crystal; symmetry; system; functional; remark; result; observed
Mo3S3Br; No. 148; -; r²SCAN; -; "lattice parameter a 9.616 angstrom; c-axis lattice parameter 10.45 angstrom"; a = 9.545, c = 10.357 Å (diffraction)
Cu4Zn; No. 12; -; r²SCAN; -; "lattice parameter a 4.445 angstrom; lattice constant b 2.570 angstrom; c-axis lattice parameter 10.48 angstrom; density 8.949 g/cm3; mean NN distance 2.532 angstrom; mean bond length at the Zn site for 12-fold coordination 2.580 angstrom"; -
AlLa5Se8; No. 82; -; GGA-PBEsol; -; "lattice parameter a 8.958 angstrom; c-axis lattice parameter 8.921 angstrom"; -
Sn3In5Pt4Rh2; No. 6; -; r²SCAN; doubtful: the k-mesh, or the interpolation on it, may be too coarse; "lattice parameter a 7.189 angstrom; lattice constant b 4.209 angstrom"; -
Ti2Hf2N3; No. 12; -; r²SCAN; -; "lattice parameter a 10.55 angstrom; lattice constant b 3.137 angstrom; c-axis lattice parameter 5.269 angstrom; density 9.777 g/cm3; mean NN distance 2.116 angstrom; cell angle beta (conventional cell) 105.5 deg"; -
mitrofanovite Pt3Te4; -; Nb_Pt center (next to 6 Te), 1 in 12; r²SCAN; -; "lattice parameter a 3.956 angstrom; c-axis lattice parameter 38.85 angstrom; mean dopant–neighbour distance over the 6 closest atoms 2.822 angstrom; volumetric strain based on volume per atom 3.068 %"; -
Zr5Ge3N; P63/mcm; P substituting for N, 1 in 4; r²SCAN; -; "lattice parameter a 8.024 angstrom; c-axis lattice parameter 5.761 angstrom; mean dopant–neighbour distance over the 6 closest atoms 2.539 angstrom; volumetric strain based on volume per atom 2.503 %"; -
A15 V3As; No. 223; Ti_V center, 1 in 24; r²SCAN; -; "lattice parameter a 4.717 angstrom; mean dopant–neighbour distance over the 14 closest atoms 2.757 angstrom; volumetric strain based on volume per atom 0.828 %"; -
USb2; No. 129; Pb_Sb center (8-fold site), 1 in 16; GGA-PBEsol; -; "lattice parameter a 4.265 angstrom; c-axis lattice parameter 8.507 angstrom; mean dopant–neighbour distance over the 8 closest atoms 3.147 angstrom; volumetric strain based on volume per atom 0.509 %"; -
Zn3PbS4; No. 215; Bi_Pb center, 1 in 4; r²SCAN; -; "lattice parameter a 5.696 angstrom; mean dopant–neighbour distance over the 4 closest atoms 2.707 angstrom; volumetric strain based on volume per atom 0.189 %"; -
V3Ba2O9; No. 4; La_Ba center (10-fold site), 1 in 4; r²SCAN; -; "lattice parameter a 8.355 angstrom; lattice constant b 5.788 angstrom; c-axis lattice parameter 9.203 angstrom; mean dopant–neighbour distance over the 10 closest atoms 2.713 angstrom; volumetric strain based on volume per atom -2.823 %"; -
GaSe; -; sheet; r²SCAN; -; "lattice parameter a 3.780 angstrom; geometric thickness (center to center of the outermost atoms) 4.734 angstrom"; -
GaInCdSe2Te2; No. 5; -; HSE; -; "lattice parameter a 8.574 angstrom; lattice constant b 11.48 angstrom; c-axis lattice parameter 6.157 angstrom; density 5.339 g/cm3; mean NN distance 2.550 angstrom; mean bond length at the Cd site for 4-fold coordination 2.761 angstrom"; -
Mo3KTe3; No. 176; -; r²SCAN; doubtful: two programs disagree under PBEsol; lattice parameter a 9.808 angstrom; a = 9.597 Å
Y6SiTe3S2; No. 12; -; r²SCAN; -; "lattice parameter a 7.137 angstrom; lattice constant b 12.36 angstrom; c-axis lattice parameter 7.426 angstrom"; -
ZnRh2Ge; No. 123; -; r²SCAN; -; "lattice parameter a 3.005 angstrom; c-axis lattice parameter 6.013 angstrom"; -
La2BiS; R-3m; -; r²SCAN; -; "lattice parameter a 4.440 angstrom; c-axis lattice parameter 21.75 angstrom"; -
NbCs2SBr5; No. 107; -; r²SCAN; -; "lattice parameter a 7.565 angstrom; c-axis lattice parameter 11.07 angstrom"; -
Sn2NiF6; -; Cr substituting for Ni in a sheet, 1 in 4; r²SCAN; -; "lattice parameter a 5.929 angstrom; geometric thickness (center to center of the outermost atoms) 1.903 angstrom; mean dopant–neighbour distance over the 6 closest atoms 1.927 angstrom; per-atom area change ΔA/A0 2.366 %"; -
NbZr3HfN5; No. 8; O_N center (site 5 of 5), 1 in 15; r²SCAN; -; "lattice parameter a 5.576 angstrom; lattice constant b 3.218 angstrom; c-axis lattice parameter 13.20 angstrom; mean dopant–neighbour distance over the 6 closest atoms 2.380 angstrom; volumetric strain based on volume per atom 0.385 %"; -
stannite SnCdCu2Se4; No. 121; -; r²SCAN; -; "lattice parameter a 5.852 angstrom; c-axis lattice parameter 11.47 angstrom"; a = 5.832 Å (tetragonal)
Sn3InAu2; No. 187; -; r²SCAN; -; "lattice parameter a 4.371 angstrom; c-axis lattice parameter 18.15 angstrom"; -
In5P2As2Sb; No. 8; Mg_In center (next to 2 As and 2 P), 1 in 15; r²SCAN; -; "lattice parameter a 14.38 angstrom; lattice constant b 4.267 angstrom; c-axis lattice parameter 10.60 angstrom; mean dopant–neighbour distance over the 4 closest atoms 2.585 angstrom; volumetric strain based on volume per atom -0.560 %"; -
AlB2-type MnB2; No. 191; Al_Mn center, 1 in 8; r²SCAN; not the ground state; "lattice parameter a 2.983 angstrom; c-axis lattice parameter 3.134 angstrom; mean dopant–neighbour distance over the 12 closest atoms 2.320 angstrom"; -